When a substitutional sulfur impurity at the oxygen site (S_{O}) (site 1 of 3) in Cd2Mn3O8 [#12] (sublattice concentration 1/16) is calculated with HSE (remark: not the ground state), the theoretical largest E_g near the Fermi energy is 2.562 eV, the theoretical HOMO-LUMO gap is 2.562 eV, the total spin moment m_s of the cell is 18 μ_B and the highest spin moment of any atom is 2.852 μ_B.
We ran MACE-MPA-0 (machine-learned potential) on a substitutional mercury impurity at the zinc site (Hg_{Zn}) in stannite CuInS4Zn2 (sublattice concentration 1/8) and found that its ΔE_sub is 1.44 eV.
When Cs2SnBrCl3I2 [Fmm2] is calculated with GGA-PBEsol (remark: doubtful), the directionally averaged hole effective mass (harmonic mean) is 0.870 m₀.
When the H4PdRb2 (100) surface [#136] (thickness t = 5.8 Å) is calculated with PBEsol+DMFT, the largest long-lived d-shell local moment in the paramagnetic state is 0.005 μ_B and the highest instantaneous on-site magnetic moment of the d electrons is 0.658 μ_B.
We ran HSE on CNiO5 [#1] (remark: doubtful: a missing or small moment may come from starting with too little spin, or none) and found that its theoretical largest E_g near the Fermi energy is 2.479 eV and its theoretical HOMO-LUMO gap is 2.479 eV.
We ran GGA-PBEsol on Li substituting for Pd in Ti6PdAu [Pm-3] (1 in 4) and found that its ΔE_sub is 2.81 eV.
When AsGa6N4P [#156] is calculated with r²SCAN, the unit-cell parameter a is 3.421 Å and the lattice constant c is 17.05 Å.
When the MgSc2Se (11-20) surface [#166] (thickness t = 9.0 Å) is calculated with r²SCAN+D3(BJ)-ATM, the WF is 3.19 eV.
We ran r²SCAN on a neutral Cd-on-Te antisite (site 6 of 6) in CdHgTe2 [P3m1] (36-atom cell) and found that its average nearest-neighbor outward relaxation at the defect site is 0.021 Å and its maximum atomic displacement in the host lattice is 0.386 Å.
When the AsSe3Tl (100) surface [#4] (thickness t = 19.1 Å) is calculated with GGA-PBEsol, the γ_surf is 0.27 J/m².
We ran rVV10 on a substitutional chlorine impurity at the selenium site (Cl_{Se}) (site 4 of 4) in Pt2Se8SnTi [#2] (sublattice concentration 1/16) and found that its ΔE_sub is -1.27 eV.
We ran HSE06+D3(BJ) on a substitutional phosphorus impurity at the selenium site (P_{Se}) (site 3 of 3) in Sb4Se3 [#12] (sublattice concentration 1/18) and found that its near-Fermi-level density of states (DOS, window half-width ≈ 0.4 eV) is 0.096 states/eV per atom.
When a substitutional magnesium impurity at the indium site (Mg_{In}) in Au2HfIn [#225] (sublattice concentration 1/8) is calculated with GGA-PBEsol (remark: doubtful), the ΔE_sub is -1.02 eV.
When a neutral Se interstitial in K2PbHfSe4 [P2/m] (32-atom cell) is calculated with LC-ωPBE, the theoretical largest E_g near the Fermi energy is 5.966 eV and the theoretical HOMO-LUMO gap is 5.966 eV.
We ran OFR2 on Cu3RuZn4 [#123] and found that its near-Fermi-level density of states (DOS, window half-width ≈ 0.4 eV) is 0.370 states/eV per atom.
We ran sX-LDA on the BaFe2Se4 (100) surface [#87] (thickness t = 11.5 Å) and found that its highest spin moment of any atom is 4.268 μ_B.
When Zn6GeO8 [Fm-3m] is calculated with GGA-PBEsol, the electron effective mass is 0.22 m₀.
When the C5Hf2NbTa2 (110) surface [#139] (thickness t = 9.0 Å) is calculated with HSE, the WF is 3.37 eV.
When NbO16Sc4Ta3 [#5] is calculated with GGA-PBEsol, the volume per atom is 11.6 Å³/atom.
When Ni6SiS2 [I4mm] is calculated with r²SCAN, the unit-cell parameter a is 3.483 Å, the lattice constant c is 17.71 Å, the mass density is 6.870 g cm⁻³, the mean nearest-neighbour (NN) spacing is 2.261 Å and the minimum nearest-neighbour distance is 2.118 Å.
We ran PET-MAD-S 1.6 (machine-learned potential) on a neutral palladium-on-platinum antisite (Pd_{Pt}) in Cu3Pd4Pt [#51] (32-atom simulation cell, with respect to the elemental phases) and found that its formation enthalpy is 0.15 eV.
When a neutral missing indium atom (v_{In}) (site 2 of 2) in AlIn2Sb3 [#59] (24-atom simulation cell, with respect to the elemental phases) is calculated with HSE (remark: doubtful: it includes the strain energy of another functional's geometry), the formation enthalpy is 0.65 eV.
When a substitutional hafnium impurity at the zirconium site (Hf_{Zr}) in N2NbZr [#186] (12.5% Hf doping) is calculated with r²SCAN+SOC (remark: doubtful: the cells may differ in a second way, such as a distortion that only some of them made, so their differences needn't come from the stated change), the near-Fermi-level density of states (DOS, window half-width ≈ 0.4 eV) is 0.352 states/eV per atom.
We ran rev-vdW-DF2 on 4H-lead iodide [#186] and found that its theoretical lowest direct bandgap is 2.139 eV. In the lab, PbI2 (P63mc) shows a band gap of 2.49 eV (nanostructure, 27 nm, 4 K, band-edge exciton photoluminescence peak wavelength).